Computed values

| Compound | Space group | Case | Functional | Remark | Result | lab value |
|---|---|---|---|---|---|---|
| Cs4K2Au | I4/mmm | - | r2SCAN | - | density 2.04 g/cm³; energy above competing phases 38 meV/atom; cohesive energy 1.20 eV/atom; states at Fermi level 0.87 per eV per atom | - |
| Heusler Co2MnSi | Fm-3m | - | r2SCAN | - | spin polarisation of the current, negative for the minority spin 100 %; lowest plasma frequency of any direction 4.86 eV; highest plasma frequency of any direction 4.86 eV; resistivity times mean free path 12.7 10⁻¹⁶ Ω m²; resistivity times mean free path, along the best axis 12.7 10⁻¹⁶ Ω m²; resistivity times mean free path, along the worst axis 12.7 10⁻¹⁶ Ω m² | - |
| AgPS3 | C2/m | - | HSE06 | - | computed band gap 2.3 eV | - |
| Heusler Co2ZrAl | - | - | r2SCAN+rVV10 | - | surface energy of the lowest termination of the easiest face 2.48 J/m² | - |
| cuprite Cu2O | - | - | r2SCAN+U | - | shear modulus 5 GPa; Young's modulus 15 GPa | shear modulus 10.35 GPa (Cu2O type, Hill average from single-crystal elastic constants, ultrasonic pulse), Young's modulus 30.12 GPa |
| Hg2Cd2ZnSe5 (001) surface | I-4m2 | - | r2SCAN+rVV10 | may be polar | surface energy 1.3 J/m² | - |
| MgAl6O10 | Cm | - | HSE06 | - | computed band gap 5.6 eV | - |
| Mo2Al (01-11) surface | P-3m1 | - | RPBE | on (01−11), next to Al and Mo | barrier to splitting gaseous N2 in RPBE 0.36 eV; barrier to splitting adsorbed N2 in RPBE 1.01 eV; transition-state energy for splitting N2 in RPBE 0.357 eV; energy of N2's fragments side by side in RPBE -1.66 eV | - |
| beta-Sr2SiO4 | P21/c | - | G₀W₀@r2SCAN, before the exciton | - | computed band gap by G0W0, before the exciton 7.50 eV | - |
| Hf4Bi3Te | P4mm | - | r2SCAN+rVV10 | - | shear modulus 28 GPa; Young's modulus 70 GPa | - |
| Ga3AlP4 | I-42m | interstitial Ni | the study of a defect (r2SCAN, against HSE06's band edges) | - | defect's formation energy in mid-gap, under the growth that favours it 1.72 eV; interstitial's formation energy in mid-gap, from its element 1.24 eV | - |
| SiCH4Br | Pbca | - | HSE06 | - | volume 18 Å³ per atom | - |
| In2GeTe | I-42d | start: HSE06 | GW (G₀W₀@HSE06) | - | computed band gap 0.6 eV | - |
| La4OsSi5O18 | P1 | - | r2SCAN | - | shear modulus 28 GPa; Young's modulus 74 GPa | - |
| Sc3IrO6 | R-3 | H_i | r2SCAN, against HSE06's band edges | - | defect's donor level, below the conduction-band bottom 2.20 eV; defect's deepest level, from the nearer band edge 1.67 eV; defect's acceptor level, above the valence-band top 1.67 eV; formation energy of interstitial H⁺ at the valence-band top 0.38 eV | - |
| NaGe2N3 | Cmc21 | - | the study of doping limits (r2SCAN+rVV10, against HSE06's band edges) | - | n-type doping limit below the conduction-band bottom -0.28 eV; p-type doping limit above the valence-band top 0.93 eV; lower doping limit -0.28 eV | - |